vdW-DF3-opt1 gives Sc2Ru3Ni [R-3m] a DOS within ~0.2 eV of E_F of 0.706 states/eV per atom.
optB88-vdW predicts that VIr2Rh [P4/mmm] (+2% biaxial strain in the (110) plane, other dimensions held) has a DOS within ~0.2 eV of E_F of 0.613 states/eV per atom, an average Fermi velocity of 4.586 10⁵ m/s, a strain energy E_s of 24.27 meV/atom and a ⟨σ_∥⟩ (tension positive) of 13.09 GPa.
r2SCAN predicts that MoP [Pnma] has a DOS within ~0.2 eV of E_F of 0.464 states/eV per atom, a Hill shear modulus of 120.0 GPa, an isotropic Young's modulus in the Voigt–Reuss–Hill (VRH) scheme of 300.6 GPa, an energy relative to the WC-type phase of 99.08 meV/atom, a ν (Hill average) of 0.252 and a longitudinal wave speed c_L in a polycrystal of 7.069 km/s.
r²SCAN+SOC gives Hg2GeSnBi4 [I-4] a DOS within ~0.2 eV of E_F of 0.162 states/eV per atom.
N12 predicts that SrY2P [R-3m] (on the lattice of CaY2P) has a DOS within ~0.2 eV of E_F of 1.004 states/eV per atom and an average Fermi velocity of 2.365 10⁵ m/s.
PBEsol predicts that RhRuAl2 [Fm-3m] has a DOS within ~0.2 eV of E_F of 0.294 states/eV per atom, an average Fermi velocity of 7.880 10⁵ m/s, a Hill shear modulus of 129.2 GPa, an isotropic Young's modulus in the Voigt–Reuss–Hill (VRH) scheme of 323.7 GPa, an elastic constant C11 of 392.2 GPa and an elastic constant C12 of 131.5 GPa.
HSE06 predicts that CdHgBi2As2 [Pm] has a DOS within ~0.2 eV of E_F of 0.265 states/eV per atom.
LDA gives Cu4MnSe4 [I-42m] (at 16 GPa) a DOS within ~0.2 eV of E_F of 0.306 states/eV per atom, a spin polarization ratio near the Fermi energy of 96.24 % and a maximum local spin moment of 2.898 μB.
LDA predicts that MgZnY [P-62m] has a DOS within ~0.2 eV of E_F of 0.978 states/eV per atom.
LDA gives TaVMoIr [F-43m] a DOS within ~0.2 eV of E_F of 0.931 states/eV per atom and an average Fermi velocity of 3.066 10⁵ m/s.
r²SCAN+rVV10 predicts that ordered Hf0.5Ti1.5N [Amm2] has a DOS within ~0.2 eV of E_F of 0.440 states/eV per atom.
PBEsol predicts that InCu5Sn2 [Amm2] (remark: doubtful) has a DOS within ~0.2 eV of E_F of 0.236 states/eV per atom.
r2SCAN gives TiTaGe [I4/mmm] a DOS within ~0.2 eV of E_F of 0.498 states/eV per atom.
r2SCAN predicts that VF3 [Pm-3m] has a DOS within ~0.2 eV of E_F of 0.748 states/eV per atom, an average Fermi velocity of 1.897 10⁵ m/s, a spin polarization ratio near the Fermi energy of 100 % and a maximum local spin moment of 1.660 μB.
optB86b-vdW gives Ga4AlP2Bi3 [R3m] a DOS within ~0.2 eV of E_F of 0.107 states/eV per atom.
In the lab, unstrained Pt (Fm-3m) shows a plasma energy of 5.1 eV and a plasma energy of 6.6 eV (300 K, infrared Drude fit). In the lab, unstrained Pt (fcc, Fm-3m) shows a plasma energy of 5.15 eV (optical). WC predicts that Pt [Fm-3m] (+3% uniaxial strain along [001]) has a DOS within ~0.2 eV of E_F of 1.826 states/eV per atom, an average Fermi velocity of 4.188 10⁵ m/s, an isotropically averaged Drude plasma energy of 8.732 eV, an ω_p (basal plane) of 8.769 eV, a bare c-axis plasma frequency ω_p,c of 8.657 eV and a directionally averaged resistivity–mean free path product of 3.555 10⁻¹⁶ Ω m².
HSE06 predicts that Sn2GePb7 [R3m] has a DOS within ~0.2 eV of E_F of 0.186 states/eV per atom.
LDA gives LaCuAl2Ga [I4mm] (-1.5% biaxial strain in the (001) plane) a DOS within ~0.2 eV of E_F of 0.257 states/eV per atom, a strain energy E_s of 3.755 meV/atom and a ⟨σ_∥⟩ (tension positive) of -2.138 GPa.
HSE06 gives Ti3Mo2 [R-3m] (+2% biaxial strain in the (0001) plane) a DOS within ~0.2 eV of E_F of 0.785 states/eV per atom, a strain energy E_s of 13.66 meV/atom and a ⟨σ_∥⟩ (tension positive) of 6.175 GPa.
HSE06 predicts that Ba2Rh [P-3m1] (on the lattice of Ba2Au) has a DOS within ~0.2 eV of E_F of 0.672 states/eV per atom and an average Fermi velocity of 4.390 10⁵ m/s.
TM gives La2NiC2 [I4/mmm] a DOS within ~0.2 eV of E_F of 1.018 states/eV per atom.
LDA gives Tl2PBi [I-42d] a DOS within ~0.2 eV of E_F of 0.114 states/eV per atom.
HISS predicts that Hf2NbAl [P4/mmm] has a DOS within ~0.2 eV of E_F of 0.771 states/eV per atom and an average Fermi velocity of 3.236 10⁵ m/s.
PBEsol gives Ti5In [P-62m] a DOS within ~0.2 eV of E_F of 0.927 states/eV per atom, a Hill shear modulus of 52.39 GPa, an isotropic Young's modulus in the Voigt–Reuss–Hill (VRH) scheme of 137.1 GPa, an elastic constant C11 of 188.3 GPa, an elastic constant C12 of 88.73 GPa and an elastic constant C13 of 75.77 GPa.
HSE06 predicts that Pt3Pd5 [R-3m] (on the lattice of Pt3Ag5) (remark: doubtful) has a DOS within ~0.2 eV of E_F of 1.568 states/eV per atom.
r2SCAN predicts that TaWNb [Amm2] has a DOS within ~0.2 eV of E_F of 0.935 states/eV per atom, an isotropically averaged Drude plasma energy of 7.479 eV and a directionally averaged resistivity–mean free path product of 5.933 10⁻¹⁶ Ω m².
r2SCAN predicts that CoPtNiAl3 [P4mm] has a DOS within ~0.2 eV of E_F of 0.440 states/eV per atom.
Measurements on FePt (P4/mmm) find an ordered moment of 2.8 μB (for Fe, by neutron diffraction, on a bulk sample). r²SCAN+rVV10 gives fct FePt (+3% uniaxial strain along [100], other dimensions held) a DOS within ~0.2 eV of E_F of 0.658 states/eV per atom, an average Fermi velocity of 5.011 10⁵ m/s, a spin polarization ratio near the Fermi energy of -59.42 %, a maximum local spin moment of 3.288 μB, a strain energy E_s of 14.47 meV/atom and a uniaxial tensile stress (negative in compression) of 10.54 GPa.
HSE06 predicts that MgAgInAl [Cm] (on the lattice of MgAgInGa) has a DOS within ~0.2 eV of E_F of 0.233 states/eV per atom and an average Fermi velocity of 11.26 10⁵ m/s.
r²SCAN+rVV10 predicts that SnTe [P63mc] has a DOS within ~0.2 eV of E_F of 0.059 states/eV per atom.
PBEsol gives Cu2GaGe3 [P-4m2] a DOS within ~0.2 eV of E_F of 0.269 states/eV per atom, an isotropically averaged Drude plasma energy of 7.496 eV, an ω_p (basal plane) of 7.424 eV, a bare c-axis plasma frequency ω_p,c of 7.640 eV, a directionally averaged resistivity–mean free path product of 9.136 10⁻¹⁶ Ω m² and a product of resistivity and electron mean free path in the ab plane of 9.051 10⁻¹⁶ Ω m².
rMS-RPBEl gives TaWSe3S [Pm] (+1.5% biaxial strain in the (001) plane) a DOS within ~0.2 eV of E_F of 0.459 states/eV per atom.